DFT results

Q: What does SevenNet-0 (machine-learned potential) give for the gallium aluminum phosphide Ga$_3$AlP$_4$ [Cm, No. 8] (biaxially strained by +2% in the (010) plane)?
A: The volume is 21.3 Å³/atom.

Task: estimate the r2SCAN meta-GGA result for the tin silicide SnSi$_7$ [P3m1, No. 156].
Answer: volume 21.7 Å³/atom

Task: estimate the rev-vdW-DF2 result for PtGeSb$_2$Te$_5$ [P3m1, No. 156] (biaxially strained by -1.5% in the (0001) plane).
Answer: volume 27.9 Å³/atom

Task: estimate the r2SCAN meta-GGA result for GeSiO$_4$ [P-6m2, No. 187] (at a pressure of 2 GPa).
Answer: volume 18.4 Å³/atom

Task: estimate the DFT (PBE) result for GeSi7 [P-43m].
Answer: volume 20.8 Å³/atom

Task: estimate the DFT (PBEsol) result for fluorite-type Sn$_2$Pt [Fm-3m, No. 225].
Answer: volume 23.3 Å³/atom
Experiment gives it a volume of 22.25 Å³/atom (diffraction).

Task: estimate the rev-vdW-DF2 result for TlInGeCl3I3 [R3m] (-2% biaxial strain in the (0001) plane).
Answer: volume 31.4 Å³/atom

Task: estimate the PET-MAD-S 1.6 (machine-learned potential) result for VSiC$_2$ [P3m1, No. 156].
Answer: volume 10.9 Å³/atom

Q: What does revPBE give for half-Heusler BiMgLi?
A: The volume is 27.2 Å³/atom.

Task: estimate the DFT (PBEsol) result for zinc-blende AlP [F-43m, No. 216].
Answer: volume 20.5 Å³/atom

Q: What does r2SCAN+rVV10 give for the tin molybdenum sulfide SnMoS$_4$ [P2/m, No. 10]?
A: The volume is 20.9 Å³/atom.

Q: What does DFT-LDA give for the magnesium cadmium mercury selenide Mg$_3$Cd$_4$HgSe$_8$ [Pm, No. 6] (biaxially strained by -1% in the (010) plane)?
A: The volume is 26.2 Å³/atom.